First-principles data

| compound | symmetry | system | theory | remark | result | measured |
|---|---|---|---|---|---|---|
| powellite (CaMoO4) | - | - | r2SCAN | - | average κL at 300 K 3.417 W m-1 K-1; κL perpendicular to c at 300 K 3.515 W m-1 K-1; c-axis κ_lat at 300 K 3.222 W m-1 K-1; isotopically pure lattice thermal conductivity κ_pure at 300 K, averaged over x, y and z 3.453 W m-1 K-1 | thermal conductivity = 3.97 W/(m K) (298 K), thermal conductivity = 3.95 W/(m K) (in the basal plane, 295 K, quoted from Flournoy and Brixner 1965), thermal conductivity = 3.8 W/(m K) (tetragonal, along c, 300 K) |
| Zn6SeS5 | P31m, trigonal | - | PBEsol | - | average κL at 300 K 22.67 W m-1 K-1; κL perpendicular to c at 300 K 22.70 W m-1 K-1; c-axis κ_lat at 300 K 22.61 W m-1 K-1; isotopically pure lattice thermal conductivity κ_pure at 300 K, averaged over x, y and z 24.25 W m-1 K-1 | - |
| GeSi3 | P3m1, trigonal | under an applied pressure of 4 GPa | r2SCAN | doubtful: two programs disagree under PBEsol | average κL at 300 K 84.60 W m-1 K-1; c-axis κ_lat at 300 K 63.40 W m-1 K-1; isotopically pure lattice thermal conductivity κ_pure at 300 K, averaged over x, y and z 96.62 W m-1 K-1 | Si0.75Ge0.25 (alloy, amorphous): thermal conductivity = 0.76 W/(m K) (film, differential 3-omega), thermal conductivity = 0.76 W/(m K) (298 K, cross-plane, sputtered film) |
| GeSi5 | Imm2, orthorhombic | uniaxial strain ε = -2.25% along [010] | PET-MAD-S 1.6 (machine-learned potential) | - | average κL at 300 K 65.78 W m-1 K-1; isotopically pure lattice thermal conductivity κ_pure at 300 K, averaged over x, y and z 72.34 W m-1 K-1 | - |
| ZnCdGe2As4 | I-4, tetragonal | - | PET-OMat-S (machine-learned potential) | - | average κL at 300 K 7.194 W m-1 K-1; κL perpendicular to c at 300 K 7.329 W m-1 K-1; c-axis κ_lat at 300 K 6.925 W m-1 K-1; isotopically pure lattice thermal conductivity κ_pure at 300 K, averaged over x, y and z 7.309 W m-1 K-1 | - |
| zinc-blende SiGe | - | - | r2SCAN | - | average κL at 300 K 135.6 W m-1 K-1; isotopically pure lattice thermal conductivity κ_pure at 300 K, averaged over x, y and z 205.6 W m-1 K-1 | - |
| CaGa2S4 | Cccm | - | PET-OMat-S (machine-learned potential) | - | average κL at 300 K 2.157 W m-1 K-1; isotopically pure lattice thermal conductivity κ_pure at 300 K, averaged over x, y and z 2.173 W m-1 K-1 | - |
| Cd3ZnS4 | P3m1, trigonal | - | PET-OMat-S (machine-learned potential) | - | average κL at 300 K 7.823 W m-1 K-1; κL perpendicular to c at 300 K 7.699 W m-1 K-1; c-axis κ_lat at 300 K 8.069 W m-1 K-1; isotopically pure lattice thermal conductivity κ_pure at 300 K, averaged over x, y and z 8.111 W m-1 K-1 | - |
| CaZn2P2 | P-3m1 | -3% biaxial strain in the (0001) plane | PET-OMat-S (machine-learned potential) | - | average κL at 300 K 6.047 W m-1 K-1; κL perpendicular to c at 300 K 6.820 W m-1 K-1; c-axis κ_lat at 300 K 4.501 W m-1 K-1; isotopically pure lattice thermal conductivity κ_pure at 300 K, averaged over x, y and z 6.224 W m-1 K-1 | unstrained CaZn2P2 (P-3m1): thermal conductivity = 3.3 W/(m K) (295 K, experimental lattice thermal conductivity) |
| MgCdO2 | R3m, rhombohedral | (0001)-plane biaxial strain: +2.4% | PET-OMat-S (machine-learned potential) | - | average κL at 300 K 20.69 W m-1 K-1; κL perpendicular to c at 300 K 23.19 W m-1 K-1; c-axis κ_lat at 300 K 15.69 W m-1 K-1; isotopically pure lattice thermal conductivity κ_pure at 300 K, averaged over x, y and z 22.19 W m-1 K-1 | - |
| NaPbSeCl | R3m, rhombohedral | - | r2SCAN | - | average κL at 300 K 1.007 W m-1 K-1; κL perpendicular to c at 300 K 1.150 W m-1 K-1; c-axis κ_lat at 300 K 0.723 W m-1 K-1; isotopically pure lattice thermal conductivity κ_pure at 300 K, averaged over x, y and z 1.010 W m-1 K-1 | - |
| LiYS2 | R-3m, rhombohedral | - | PET-OMAD-S (machine-learned potential) | - | average κL at 300 K 3.287 W m-1 K-1; κL perpendicular to c at 300 K 4.129 W m-1 K-1; c-axis κ_lat at 300 K 1.602 W m-1 K-1; isotopically pure lattice thermal conductivity κ_pure at 300 K, averaged over x, y and z 3.296 W m-1 K-1 | - |